First-principles data

compound, space group, system, lab value, functional, remark, result
calcite-type cobalt(II) carbonate, -, spins ferromagnetic, -, WC, doubtful: the gap is so narrow that the bands may be crossed or inverted, theoretical energy band gap 0.0 eV
TaPI, P6̄m2, P-6m2 order with 5% unlike pairs, -, PBE+D3(BJ), -, average DOS within approximately ±0.4 eV of the Fermi level 0.521 states/eV per atom; energy per atom referenced to the P6̄m2-ordered phase with 30% unlike pairs -47.42 meV per atom
W3MoO12, I4mm, at 6 GPa, -, r2SCAN, -, theoretical E_g (direct) 0.729 eV
NiPtFe, P3m1, +2% biaxial strain in the (0001) plane, -, PBEsol, -, net magnetization 1.3 Bohr magnetons per atom
Ni₂Co₂Fe₃, Cm, +1.5% biaxial strain in the (010) plane, -, PBEsol, -, D(E_F) 1.100 states/eV per atom; spin polarisation in the vicinity of the Fermi level -68.60 %; largest local magnetic moment (spin contribution) 2.618 Bohr magnetons; E(ε) − E(0) 5.927 meV per atom; ⟨σ_∥⟩ (tension positive) 5.477 GPa
Zr₃Sr₂BaO₉, P3̄m1, -, -, PBEsol, -, theoretical energy band gap 3.2 eV
ZnMg₂O₃, P3̄m1, -, -, PBEsol, -, average electron effective mass 0.31 m0
Sn₂Ru₃La, P6/mmm, -, -, PBE, -, average DOS within approximately ±0.2 eV of the Fermi level 1.117 states/eV per atom; spin polarisation in the vicinity of the Fermi level -16.07 %; largest local magnetic moment (spin contribution) 0.329 Bohr magnetons
PbZnSe2, P3m1, -, -, optB88-vdW, without LO-TO splitting, ω_max(Γ) 208 1/cm
Ni₁₂PrC₆, R3̄m, -, -, PBE, -, E_f 0.1 eV atom⁻¹
wurtzite aluminum nitride, -, -1% biaxial strain in the (10-10) plane, unstrained AlN (P63mc): volume = 10.43 Å³/atom (diffraction), MACE-MPA-0 (machine-learned potential), -, mean atomic volume 11 Å3/atom
NbTiCN, P4/mmm, -, -, MACE-MPA-0 (machine-learned potential), -, mean atomic volume 10 Å3/atom
delta-WN, P-6m2, -, -, PBE, -, average DOS within approximately ±0.2 eV of the Fermi level 0.524 states/eV per atom; average Fermi velocity 6.963 10⁵ m/s; relative energy E_rel (reference: P63mc structure) 106.9 meV per atom
Ni7Si4, P-6m2, +1.5% biaxial strain in the (0001) plane, -, PET-OMat-S (machine-learned potential), -, E(ε) − E(0) 6.554 meV per atom; ⟨σ_∥⟩ (tension positive) 5.976 GPa
Ga₂YLaO₆, P4/mmm, at 6 GPa, -, PBEsol, -, ΔV/V -2.809 %
CuMgPI, P4/mmm, -, -, PET-OMat-S (machine-learned potential), -, bulk modulus 62 GPa